Simulation summary

- Ni6MnO8 (space group R-3m), -0.5% biaxial strain in the (0001) plane: PET-OMat-S (machine-learned potential) mean atomic volume 9.9 Å³/atom; vs observed: unstrained Ni6MnO8 (Fm-3m): volume 9.60 Å³/atom (diffraction)
- copper gallium ditelluride (space group P4/mmm): DFT (r2SCAN) mean atomic volume 22.7 Å³/atom
- In₃NP₂ (space group P3m1): DFT (PBEsol) mean atomic volume 21.8 Å³/atom
- W₂Cr (space group P-3m1): MACE-MPA-0 (machine-learned potential) mean atomic volume 15.1 Å³/atom
- RbLaS₂ (space group R-3m): PBE+D3(BJ) mean atomic volume 30.1 Å³/atom; vs observed: volume 30.54 Å³/atom (293 K, diffraction)
- TaWTe₄ (space group P-6m2): rev-vdW-DF2 mean atomic volume 26.2 Å³/atom
- InGa3N4 (space group P-4m2): DFT (PBEsol) mean atomic volume 12.3 Å³/atom
- ZrNbN2 (space group P4/mmm), -1.5% uniaxial strain along [100]: PET-MAD-S 1.6 (machine-learned potential) mean atomic volume 11.4 Å³/atom
- TaW3S8 (space group Cm): DFT-LDA mean atomic volume 16.9 Å³/atom
- IrRhCu₆ (space group P-6m2), P = 8 GPa: DFT-LDA mean atomic volume 11.3 Å³/atom
- ZrTi6N7 (space group R-3m), at 5 GPa: DFT (PBE) mean atomic volume 9.8 Å³/atom
- GaAlAs₂ (space group P3m1), P3m1 ordering, 50% unlike pairs: DFT (PBE) mean atomic volume 23.8 Å³/atom